Ru3IrO8 (Cmmm) (+1% biaxial strain in the (010) plane) was studied in PBEsol, where its density of states within about 0.4 eV of the Fermi level equals 0.566 states/eV per atom.

AlGe₂TaO₆ (Fm-3m) was studied in PBE, where its mean electron mass equals 0.28 electron masses.

Within HSE06@PBE, BaSrF2Cl2 (Imma) (+0.5% uniaxial strain along [010]) is found to have a calculated band gap of 7.09 eV.

HfTiZr₂S₈ (C2/m) was studied in PBE, where its volume equals 22.8 Å³ per atom.

Within PBE, sodium niobate (Amm2) is found to have an energy of formation of -2.53 eV per atom. Experimentally, NaNbO3 (orthorhombic perovskite, Pbcm) has a formation enthalpy of -1299 kJ/mol, or -2.692 eV/atom (powder, 298 K, oxide melt solution calorimetry with thermochemical cycle).

ZrTiSe₄ (I-4m2) (-1.5% axial strain in the [100] direction) was studied in GFN1-xTB (tight binding), where its density of states within about 0.2 eV of the Fermi level equals 0.535 states/eV per atom, its energy relative to the unstrained cell equals 2.727 meV/atom and its uniaxial stress, positive in tension equals -2.495 GPa.

Within PBE, BaPCl (Cc) (-3% biaxial strain in the (001) plane) is found to have a calculated band gap of 0.67 eV.

Within SevenNet-l3i5 (machine-learned potential), Y2TaPO8 (Cm) is found to have an energy of formation of -2.83 eV per atom.

Within revPBE+D3(BJ), MgTl2C2 (P-3m1) is found to have a volume of 16.3 Å³ per atom.

Within r2SCAN+D3(BJ), TaMo₂ReS₈ (Pmm2) (-0.5% equibiaxial strain in (010)) is found to have a longest distance from S to its first shell of neighbours of 2.433 Å and a strain normal to the (010) plane of 0.051 %.

TiSnS₄ (P-3m1) (-0.8% equibiaxial strain in (0001)) was studied in AM05, where its calculated band gap equals 0.22 eV.

Within rev-vdW-DF2, SnWSe4 (P-6m2) (on the lattice of SnWS4) is found to have a mean distance to the nearest neighbour of 2.611 Å and a mean distance from the Se site to its 3 nearest neighbours of 2.611 Å.

Within PBEsol, PdCuAl₂ (P-3m1) is found to have a volume of 15.7 Å³ per atom.

Hf₂CN (C2/m) (C2/m atomic arrangement) was studied in SevenNet-l3i5 (machine-learned potential), where its volume equals 12.2 Å³ per atom.

LaCuZr₂O₆ (P4/mmm) was studied in HSEsol, where its calculated band gap equals 2.39 eV.

Within r²SCAN, Li₂V₆TlO₁₂ (P-3) is found to have a net moment of 0.43 μB per atom.

CuMn2S4 (Fd-3m) (at 1.5 GPa) was studied in r²SCAN, where its lattice constant a equals 9.839 Å, its density equals 4.207 g/cm³, its mean distance to the nearest neighbour equals 2.288 Å and its mean distance from the Mn site to its 6 nearest neighbours equals 2.396 Å.

CdZnO2 (R3m) (+2% biaxial strain in the (0001) plane) was studied in PBEsol, where its energy relative to the unstrained cell equals 5.154 meV/atom and its mean in-plane stress, positive in tension equals 3.108 GPa.

Within PBE, RbOs₂S₆ (Fd-3m) (in the CsOs₂S₆ lattice) is found to have a calculated band gap of 0.00 eV.

GaBN₂ (P-6m2) was studied in rSCAN, where its mean electron mass equals 0.85 electron masses.

ScB₂N₃ (P6₃/mmc) was studied in rev-vdW-DF2, where its volume equals 11.2 Å³ per atom.

Within PBEsol, cubic calcium zirconate is found to have a density of 4.318 g/cm³, a mean distance to the nearest neighbour of 2.220 Å, a lattice constant a of 4.101 Å and a mean distance from the Ca site to its 12 nearest neighbours of 2.900 Å. When it is measured, a = 4.02 Å (diffraction). When CaZrO3 (perovskite type, Pnma) is measured, the density is 4.621 g/cm³ (X-ray cell volume).

Within PBEsol, TaSi₃C₄ (Pm) (3 GPa) (remark: doubtful) is found to have a longest distance from Ta to its first shell of neighbours of 2.240 Å.

Within LDA, tin monosulfide (P6₃mc) is found to have a volume of 24.5 Å³ per atom. In the lab, SnS (Pnma) shows a volume of 24.19 Å³/atom (diffraction).